HSE12s run on h-TiAl₂ finished: volume = 15.6 Å^3/atom; vs experiment: volume 16.09 Å³/atom (diffraction)
DFT-HSE06 run on trigonal Ta₂Mo₄C₃N₃ (P3m1, no. 156) finished: volume = 10.1 Å^3/atom
PET-MAD-S 1.6 (machine-learned potential) run on BaAs2 (C2/c) (remark: doubtful: it relaxed to a cell whose proportions differ from the given one's by over 8%) finished: volume = 29.0 Å^3/atom; vs experiment: BaAs2 (Pc): volume 28.99 Å³/atom (diffraction)
DFT-PBEsol run on orthorhombic WRu₄Al₃ (Pmmm, no. 47) finished: volume = 13.6 Å^3/atom
DFT-HSE06 run on SrSb2 (P21/m) finished: volume = 32.2 Å^3/atom
DFT (LDA) run on trigonal Zr₃S₄Te₂ (P3̄m1, no. 164), (0001) biaxial strain, ε = -1% finished: volume = 23.0 Å^3/atom
DFT-r2SCAN run on tetragonal VNbWC₃ (I4mm, no. 107) finished: volume = 10.3 Å^3/atom
MS-PBEl run on cubic Mn₃Pb (Pm3̄m, no. 221) (remark: not the ground state) finished: volume = 17.2 Å^3/atom
r2SCAN+rVV10 run on SiGe3 (R3m) finished: volume = 21.9 Å^3/atom
GFN1-xTB (tight binding) run on Sn3Ge5 (Pmm2) finished: volume = 27.1 Å^3/atom
DFT-HSE06 run on ScZr4 (I4/m) finished: volume = 23.5 Å^3/atom
vdW-DF run on stannite-type Cu₂HgSnS₄, uniaxially strained by +2% along [110] finished: volume = 24.1 Å^3/atom
DFT-PBEsol run on tetragonal NiIn₆ (P4/mmm, no. 123) finished: volume = 22.8 Å^3/atom
r2SCAN+D3(BJ) run on trigonal ZrAs₂O₆F₂ (P3̄m1, no. 164), at p = 6 GPa finished: volume = 12.0 Å^3/atom
DFT-PBEsol run on tetragonal CuHfN₂ (I4₁/amd, no. 141) finished: volume = 11.2 Å^3/atom
EAM (force field) run on orthorhombic Co₃Pt₃Ni₂ (Fmmm, no. 69) finished: volume = 12.2 Å^3/atom
WC run on monoclinic cadmium metastannate (P2₁/m, no. 11) finished: volume = 15.4 Å^3/atom
DFT-HSE06 run on orthorhombic Ca₂Ga₂In (Immm, no. 71) finished: volume = 25.4 Å^3/atom
PET-MAD-S 1.6 (machine-learned potential) run on cubic K₂HgSe (Fm3̄m, no. 225) finished: volume = 31.1 Å^3/atom
LAK run on trigonal Ti₄CSb₂P (P3̄m1, no. 164) finished: volume = 16.8 Å^3/atom
optB86b-vdW run on trigonal B₂Al₄Sb₅As (P3m1, no. 156) finished: volume = 24.9 Å^3/atom
DFT-PBEsol run on SnGe (C2/m), at 2 GPa finished: volume = 27.5 Å^3/atom
DFT (LDA) run on trigonal KLiHgF₆ (P312, no. 149) finished: volume = 14.8 Å^3/atom
DFT-PBEsol run on T′-lanthanum cuprate, (100) biaxial strain, ε = -1.5% finished: volume = 13.8 Å^3/atom; vs experiment: unstrained La2CuO4 (Cmce): volume 13.58 Å³/atom (diffraction)